Calculated properties

Crystal, Space group, Case, lab value, Theory, Remark, Result
KNbO3 (potassium niobate), "Pm, monoclinic", -, -, HSEsol, -, computed maximum gap around the Fermi energy 2.845 eV; computed electronic gap between occupied and empty levels 2.845 eV
CaBe2Ge2(100), "P4/nmm, tetragonal", d_slab = 3.9 Å, -, LDA, -, work function Φ 4.02 eV
ZnHgSSe, "R3m, rhombohedral", "Ag substituting for Zn, 14.3% Ag substitution", -, RPBE, -, computed maximum gap around the Fermi energy 0.330 eV; computed electronic gap between occupied and empty levels 0.000 eV
Si7GeC3Sn3, "Cm, monoclinic", -, -, SCAN, -, "near-Fermi-level density of states (DOS, window half-width ≈ 0.4 eV) 0.110 states/eV per atom"
InGaN2, Pmc21, -, -, PBE, -, atomic volume 13.8 Å³/atom
Ga3PAs2, "Cm, monoclinic", "S substituting for As (site 1 of 4), sublattice concentration 1/8", -, PBEsol, -, substitution energy E_sub 0.30 eV
WS2 (tungsten disulfide), -, two-dimensional (2D) nanosheet, -, RPBE, -, work function Φ 5.61 eV
Ba2TiSnO6, "Amm2, orthorhombic", -, -, HSE06, -, computed maximum gap around the Fermi energy 3.703 eV; computed electronic gap between occupied and empty levels 3.703 eV
BiCl (bismuth monochloride), "C2/m, monoclinic", "neutral missing Bi atom (5-fold site), supercell size: 24 atoms, chemical potential limit: Cl-rich", -, rVV10, doubtful, E_f -0.08 eV
ZnTe, F-43m, "(110) surface, 10.7 Å film", "bulk ZnTe (cubic, F-43m): band gap = 2.26 eV (300 K)", HSE06@PBE, -, computed lowest direct bandgap 2.606 eV
InGaSe3(11-20), "R3c, rhombohedral", d_slab = 10.2 Å, -, PBE, -, mean nearest-neighbour (NN) spacing 2.464 Å; film thickness (nucleus to nucleus) 10.02 Å; minimum interatomic distance 2.367 Å
In3Ga3Al2As8, "Pm, monoclinic", -, -, PBEsol, doubtful: the gap is so narrow that the bands may be inverted, average electron effective mass 0.03 m₀
GaS (gallium(II) sulfide), "R-3m, rhombohedral", -, GaS (P63/mmc): volume = 21.57 Å³/atom (diffraction), PBE+D3(BJ), -, atomic volume 21.8 Å³/atom
Pt2Mo-type VNi2(001), "Immm, orthorhombic", d_slab = 14.8 Å, -, r2SCAN, -, work function Φ 4.99 eV
NiPt(11-20), "P-6m2, hexagonal", d_slab = 6.7 Å, -, PBEsol, -, work function Φ 5.01 eV
CaPb3I8, P-3m1, "sheet, 2 layers", -, PBE+D3(BJ), -, mean nearest-neighbour (NN) spacing 3.177 Å; thickness between the outermost atoms 10.77 Å; avg. interlayer spacing 6.966 Å
BN (boron nitride), "P-6m2, hexagonal", "C substituting for N (site 1 of 2), 4.17% C substitution", undoped BN (P-6m2): optical gap = 6.04 eV (deep-UV cryogenic micro-photoluminescence of the exciton), LDA, -, computed maximum gap around the Fermi energy 3.090 eV; computed electronic gap between occupied and empty levels 0.244 eV
Ga3PAsSb, Cm, "(010) surface, 6.2 Å film", -, PBE0@PBE, -, electron affinity χ 4.12 eV
BiSbTe3, "R3m, rhombohedral", "two-dimensional (2D) nanosheet, 2 ML", -, LDA, -, electron affinity χ 4.66 eV
RhCo4, Immm, -, -, MACE-MPA-0 (machine-learned potential), -, E_form 0.04 eV per atom
GeO2 (germanium dioxide), -, "film, in (101) orientation,, approximately 7 Å thick, with Se on the outermost O sites", -, HSE06, -, electron affinity χ 4.35 eV
Sb2SeTe2, -, "As substituting for Te (6-fold site) in a sheet, 12.5% As", -, PBEsol, doubtful, work function Φ 5.37 eV
BaZnO2 (barium zincate), "P3121, trigonal", "(10-10) facet, d_slab = 17.0 Å", -, vdW-DF-C09, -, electron affinity χ 1.59 eV
WMoO6, "Pm, monoclinic", "two-dimensional (2D) nanosheet, 1L", -, HSE06@PBE, doubtful, ionization energy 9.85 eV